Compound & Symmetry & Functional & Result & experimental value \\
\hline
monoclinic Ba₂V₃O₈(OH) & P2₁/m, monoclinic & r2SCAN+U shifted to the HSE06 gap & photon energy hν at the 1 per micron onset of direct absorption 3.97 eV; calculated absorption onset energy minus bandgap 0.83 eV; photon energy hν at the 10 per micron onset of direct absorption 4.37 eV; direct absorption coefficient at 589 nm 0.00 per μm; theoretical maximum power conversion efficiency of a 0.5 μm thick solar cell from direct absorption 0.3 % & - \\
orthorhombic CaLaPd₂In₄ & Amm2, orthorhombic & r2SCAN meta-GGA & volume-specific absorption cross-section σ_abs/V of a small sphere in H₂O (400–700 nm) 17 μm²/μm³; volume-specific absorption cross-section σ_abs/V of a small sphere in H₂O (700–1350 nm) 6.1 μm²/μm³ & - \\
cubic Eu₂Pt₂O₇ & Fd3̄m, cubic & HSE06 hybrid DFT & calculated direct gap E_g^dir 2.52 eV & - \\
KCu5V3O13 & P-1 & r2SCAN+U & paramagnetic Curie temperature θ_p -27 K & - \\
trigonal Tl₂HfF₆ & P3̄m1, trigonal & r2SCAN meta-GGA & E_above_hull 10 meV per atom; cohesive energy per atom 4.92 eV per atom; volumetric mass density 7.51 g cm⁻³; spin-orbit-corrected formation energy per atom -3.119 eV per atom & - \\
rhombohedral Na₃Rh(NO₂)₆ & R3̄m, rhombohedral & r2SCAN meta-GGA & V/N 12.2 Å³/atom & volume 12.32 Å³/atom (diffraction) \\
orthorhombic ScCoCu & Imma, orthorhombic & r2SCAN meta-GGA & interband imaginary permittivity ε″ at 0.5 eV 74; interband imaginary permittivity ε″ at 0.75 eV 48; interband imaginary permittivity ε″ at 1 eV 39; interband imaginary permittivity ε″ at 1.25 eV 31; interband imaginary permittivity ε″ at 1.5 eV 30; interband imaginary permittivity ε″ at 2 eV 22 & - \\
triclinic GdWO₄Br & P1̄, triclinic & r2SCAN shifted to the HSE06 gap & refractive index for 589 nm light polarised at an angle of 8° to the b-axis 1.93; index of refraction at 12° to the a-axis for a wavelength of 589 nm 2.01; refractive index at 589 nm approximately along c* 2.05 & - \\